Simulation summary

- Na2In2GeS6 (space group Cc): LAK calculated energy band gap 2.91 eV [observed: band gap 3.17 eV (powder, 298 K, UV-vis diffuse reflectance)]
- BaCuSF (space group P4/nmm): r2SCAN+D3 calculated energy band gap 1.85 eV [observed: band gap 3.2 eV (298 K, bulk sample, undoped)]
- hexagonal TbInO3 (space group P63cm), using the r²SCAN-relaxed structure: r2SCAN0 (remark: 4f levels left out) calculated energy band gap 4.53 eV
- demicheleite-(I) (BiSI), lattice parameters and atomic positions from r2SCAN+rVV10: CAM-B3LYP calculated energy band gap 4.96 eV [observed: band gap 1.63 eV (band-edge photoluminescence peak at room temperature)]
- Mg10Si3O14(OH)4 (space group Pnn2): vdW-DF-cx calculated energy band gap 5.18 eV
- o-TbMnO3: r2SCANh (remark: 4f levels left out) calculated energy band gap 2.18 eV [observed: smallest direct gap 1.7 eV (single crystal, 295 K, ellipsometry)]
- α-Zn3P2 (space group P42/nmc), on the r2SCAN structure: HSE06 with spin-orbit coupling calculated energy band gap 1.19 eV [observed: band gap 1.5 eV (300 K, direct)]
- Na7Co2O6 (space group C2/c): rVV10 calculated energy band gap 0.00 eV